DFT results

crystal, space group, case, functional, remark, result, observed
SSnTe, -, "ultrathin sheet, two layers, turned 180°, Te over S", r2SCAN+rVV10, doubtful, work function 5.7 eV, -
C2Mo2NbSi2W, "P3m1, no. 156", 1 + 1 superlattice, DFT (LDA), doubtful: it includes the strain energy of another functional's geometry, ΔEf -0.2 eV/atom, -
SnSiO4, P-421m, -, DFT-r2SCAN, -, mass per unit volume 5.926 g/cm³; mean nearest-neighbor separation 1.831 Å; unit cell dimension a 4.466 Å; c-axis length 5.924 Å; average nearest-neighbor distance around Si (CN = 6) 1.821 Å, -
AlBGaP4Sc, "P1, no. 1", 2 + 2 superlattice, DFT-PBE, -, theoretical energy band gap 0.9 eV, -
Al4CuNiRhRu, "Pm, no. 6", 2 + 2 superlattice, PET-OMat-S (machine-learned potential), -, bulk modulus B 162 GPa, -
AlGaP2, "P3m1, no. 156", -, DFT-PBEsol, -, harmonic average of the effective mass of holes over crystal directions 0.321 m₀, -
MoS2, -, ultrathin sheet, LAK, doubtful: it includes the strain energy of another functional's geometry, ΔEf -0.9 eV/atom, -
FeCoPt2B4, Pm, -, PW91, -, density of electronic states g(E) within roughly 0.4 eV on either side of the Fermi level 0.304 states/eV per atom, -
AlAs2GaIn2Sb2, "Pm, no. 6", 1 + 1 superlattice, PET-OMat-S (machine-learned potential), -, G_VRH 25.30 GPa; VRH Young's modulus 64.04 GPa; max. Γ phonon freq. (computed cell) 313.4 1/cm, -
Ge2Si2WZr, "Amm2, no. 38", -, PET-OMAD-S (machine-learned potential), -, atomic volume 15 Å^3/atom, -
CoNiPdPt, "Pmmm, no. 47", -, vdW-DF2, -, density of electronic states g(E) within roughly 0.4 eV on either side of the Fermi level 1.318 states/eV per atom; spin polarisation of the electronic states near the Fermi level -62.30 %; maximum spin magnetic moment on a single atom 1.885 μB, -
Se2Ti, -, ultrathin sheet, DFT-r2SCAN, doubtful: it includes the strain energy of another functional's geometry, ΔEf -1.3 eV/atom, -
anatase HfO2, -, -, DFT (LDA), -, mass per unit volume 8.632 g/cm³; mean nearest-neighbor separation 2.034 Å; unit cell dimension a 3.946 Å; c-axis length 10.40 Å; average nearest-neighbor distance around Hf (CN = 6) 2.058 Å, "HfO2 (tetragonal, P42/nmc): density = 10.01 g/cm³ (theoretical density)"
Sc2ZrAs2Se2, Pmmm, -, MACE-MPA-0 (machine-learned potential), -, bulk modulus B 76 GPa, -
WS2, -, sheet, PBE+D3(BJ), -, theoretical energy band gap 1.9 eV, -
SnGeTe2, Cm, -, DFT-PBE, -, unit cell dimension a 7.838 Å; b 4.368 Å; c-axis length 14.66 Å; mass per unit volume 6.028 g/cm³; mean nearest-neighbor separation 2.934 Å; cell angle beta (conventional cell) 101.5 degrees, -
MoO3, P4/nmm, -, DFT-r2SCAN, -, mass per unit volume 4.204 g/cm³; mean nearest-neighbor separation 1.794 Å; unit cell dimension a 5.250 Å; c-axis length 4.126 Å; average nearest-neighbor distance around Mo (CN = 5) 1.852 Å, "MoO3 (orthorhombic, Pnma): density = 4.6 g/cm³"
CoPd, "P-3m1, no. 164", 2 + 2 superlattice, DFT-PBEsol, -, net spin moment 1.1 μB per atom, "CoPd (Fm-3m): saturation moment per atom = 1.16 μB (extrapolated to 0 K and infinite field, magnetic induction)"
Cd2O8SSe, "C2/m, no. 12", 2 + 2 superlattice, DFT-PBE, -, me* 0.44 m₀, -
InSe, -, "ultrathin sheet, two layers, turned 180°, Se over Se", PBE+D3(BJ), -, binding energy per unit area between the two layers 0.189 J/m^2, -
defect chalcopyrite CdGa2S4, -, -, DFT-PBE, -, me* 0.22 m₀, "electron mass = 0.21 m_e (single crystal, along c, 10 K, analysis of measured exciton spectra)"
PbSSeSn, "P4/mmm, no. 123", -, DFT-PBEsol, -, atomic volume 26 Å^3/atom, -
PtSSe, -, "sheet, two layers, turned 180°, Se over Pt", DFT-PBE, doubtful, ionization energy 6.1 eV, -
Al3Ga3P2As4, Pmn21, 2 + 2 superlattice, DFT-PBE, -, ΔEf -0.4 eV/atom, -
LiCuF2, P63/mmc, -, DFT-PBE, -, theoretical energy band gap 0.7 eV, -
InK2O2Se2Tl, "Pmm2, no. 25", 2 + 2 superlattice, PBE+D3(BJ), -, atomic volume 27 Å^3/atom, -
LiNaTe4Zn3, "F-43m, no. 216", 2 + 2 superlattice, DFT (LDA), -, me* 0.11 m₀, -
Cd3S2Te2Zn, "Pm, no. 6", -, DFT-PBE, -, mass per unit volume 5.115 g/cm³; mean nearest-neighbor separation 2.579 Å; unit cell dimension a 7.200 Å; b 4.327 Å; c-axis length 7.522 Å; cell angle beta (conventional cell) 90.05 degrees, -
hexagonal InGaO3, P63/mmc, -, MACE-MPA-0 (machine-learned potential), -, ΔEf -1.9 eV/atom, -
Bi2Te3, -, "ultrathin sheet, two layers, turned 180°, Te over Te", rSCAN, -, theoretical energy band gap 1.1 eV, -
LaO8ScTa2, "Cm, no. 8", -, DFT-PBEsol, -, average nearest-neighbor distance around Ta (CN = 6) 1.987 Å, -
CoFeMnNi2, "Pm, no. 6", 1 + 1 superlattice, DFT-r2SCAN, -, density of electronic states g(E) within roughly 0.4 eV on either side of the Fermi level 0.782 states/eV per atom; spin polarisation of the electronic states near the Fermi level -59.87 %; maximum spin magnetic moment on a single atom 3.515 μB, -